At the DFT (PBEsol) level, tetragonal GaAl$_2$AsN$_4$ (No. 121) shows a volume of 11.8 A^3/atom.

According to DFT-LDA, CaScSiH (P-6m2) has a volume of 17.9 A^3/atom.

According to PBE+D3, cubic aluminum antimonide (No. 216) (under uniaxial strain of +3% in the [110] direction) has a volume of 30.2 A^3/atom. Measurements on unstrained AlSb (F-43m) find a volume of 28.86 Å³/atom (diffraction).

According to revPBE, trigonal TiTaC (No. 156) has a volume of 13.7 A^3/atom.